DFT results

rhombohedral ordered ZnS0.2Se0.8 in No. 160
functional: r2SCANh
theoretical smallest direct gap: 2.517 eV
experiment: ZnS0.2Se0.8 (P63mc): band gap = 2.84 eV (nanostructure, UV-vis absorption edge)

hexagonal Hf2TiMnAl3 in No. 183
functional: SCAN+rVV10
remark: doubtful
volume: 17 Å³ per atom

monoclinic La4HfZr3Ge4 in No. 12
functional: MACE-MPA-0 (machine-learned potential)
bulk modulus: 56 GPa

cubic MgNiCuZn in No. 216
functional: PBEsol
density of states within about 0.2 eV of the Fermi level: 0.411 states/eV per atom
mean Fermi velocity: 7.936 10⁵ m/s
shear modulus (Hill average): 36.13 GPa
Young's modulus (Hill average): 98.22 GPa
elastic constant C11: 126.7 GPa
elastic constant C12: 111.0 GPa